First-principles data

## ScCu2InO4 [P-3m1]
GW (G0W0@PBE) results
computed smallest valence-to-conduction band gap at the same k-point: 2.001 eV

## Pb2ZrTiO6 [P4mm], +2.4% biaxial strain in the (001) plane
DFT-PBE results
remark: doubtful
electron effective mass m*: 0.90 m₀

## HfNb2TiC4 [C2/m], biaxially strained by -1.5% in the (100) plane
PW91+SOC results
mean density of states in a window of roughly ±0.2 eV centred on E_F: 0.328 states/eV per atom

## HfTi3O8 [C2/m], ε_[010] = +3%, uniaxial
DFT-PBEsol results
volume: 10.9 A^3/atom

## ScCu3In2O6 [C2/m]
SevenNet-l3i5 (machine-learned potential) results
frequency of the lowest Γ-point optical mode (negative values denote imaginary frequencies): 60.59 cm⁻¹

## B20 CoSi, ε_[001] = -3%, uniaxial
DFT-PBEsol results
volume: 10.5 A^3/atom

## Be3CS [P3m1]
PBE+D3(BJ) results
elastic stiffness coefficient c33: 62.72 GPa
elastic stiffness coefficient c44: 3.25 GPa

## BaCaZr2O6 [Fm-3m]
DFT-r2SCAN results
remark: doubtful
harmonic average of the effective mass of holes over crystal directions: 1.284 m₀

## Sr2SiCO6 [R32], biaxially strained by +2% in the (0001) plane
DFT-PBE results
volume: 16.0 A^3/atom

## CdZn5S6 [P3m1]
DFT-PBE results
harmonic average of the effective mass of holes over crystal directions: 0.567 m₀

## NiWO3F2 [Cmcm]
PBE+U results
volume: 13.2 A^3/atom

## K5AuO2I2 [Pbam], at 1 GPa
DFT-PBEsol results
longest O bond length in the first coordination shell: 2.015 Å
relative volume change: -3.638 %

## hcp Os, at 5 GPa
DFT-r2SCAN results
mean density of states in a window of roughly ±0.2 eV centred on E_F: 0.556 states/eV per atom
average v_F: 8.380 10⁵ m/s

## HfWO5 [Pmn21], biaxially strained by -0.5% in the (010) plane
PET-OMat-S (machine-learned potential) results
volume: 14.5 A^3/atom

## TiW [Cmmm]
LDA (VWN) results
remark: doubtful: it includes the strain energy of another functional's geometry
ΔE (vs. P4/mmm phase): -184.1 meV/atom

## GaAl7N8 [P3m1]
DFT (LDA) results
electron effective mass m*: 0.33 m₀

## W2Ag [Fmmm]
DFT-PBE results
mean density of states in a window of roughly ±0.2 eV centred on E_F: 0.724 states/eV per atom
average v_F: 4.980 10⁵ m/s

## SnGeSe2 [Pmn21], biaxially strained by -2.25% in the (010) plane
DFT (LDA) results
volume: 22.6 A^3/atom

## SiGe [P3m1], biaxially strained by +1.6% in the (0001) plane
DFT-PBEsol results
volume: 22.0 A^3/atom

## fresnoite (Ba2TiSi2O8), biaxially strained by -2.25% in the (100) plane
DFT (LDA) results
cell parameter along the c axis: 4.994 Å
density: 4.724 g/cm^3
avg. NN distance r_NN: 1.773 Å
shortest Si nearest-neighbour distance: 1.584 Å
longest Si bond length in the first coordination shell: 1.651 Å
strain perpendicular to the (100) plane: 1.821 %
measured: unstrained Ba2TiSi2O8 (P4bm): a = 8.518, c = 5.211 Å (diffraction); unstrained Ba2TiSi2O8 (fresnoite, P4bm): density 4.45 g/cm³ (single crystal, synthetic)

## Ba2ZrSnO6 [P4/mmm], on the lattice of Ba2TiSnO6
DFT-PBEsol results
computed smallest valence-to-conduction band gap at the same k-point: 3.283 eV
measured: unstrained BaZr0.5Sn0.5O3 (alloy, Pm-3m): band gap 4.2 eV (UV-vis diffuse reflectance at room temperature)

## wurtzite ZnTe [P63mc]
DFT (LDA) results
elastic stiffness coefficient c33: 110.5 GPa
elastic stiffness coefficient c44: 20.79 GPa
Poisson's ratio (Hill): 0.303
longitudinal sound velocity v_l (polycrystalline): 3.902 km/s
speed of sound (shear waves, polycrystal): 2.073 km/s
θ_D from elastic constants: 229.9 K
measured: ZnTe (F-43m): Poisson's ratio 0.3 (isotropic average of measured elastic constants), longitudinal speed of sound 3.8 km/s (298 K), Debye temperature 225 K (from low-temperature elastic constants, on a single crystal)

## Li2PdO2 [Immm], -1.5% uniaxial strain along [010]
DFT-PBEsol results
length of lattice vector a: 2.991 Å
cell parameter along the b axis: 3.720 Å
cell parameter along the c axis: 9.121 Å
density: 4.985 g/cm^3
avg. NN distance r_NN: 1.933 Å
shortest Li nearest-neighbour distance: 1.909 Å
measured: Li2PdO2 (Immm): a = 2.975, b = 3.74, c = 9.354 Å (diffraction, on the paper's own axes); unstrained Li2PdO2 (Li2CuO2 type, Immm): density 4.85 g/cm³ (single crystal, X-ray density, single-crystal X-ray diffraction)

## Ba2ZrTiO6 [Fm-3m]
DFT-PBEsol results
length of lattice vector a: 8.155 Å
density: 6.243 g/cm^3
avg. NN distance r_NN: 2.173 Å
shortest Ti nearest-neighbour distance: 1.980 Å
longest Ti bond length in the first coordination shell: 1.980 Å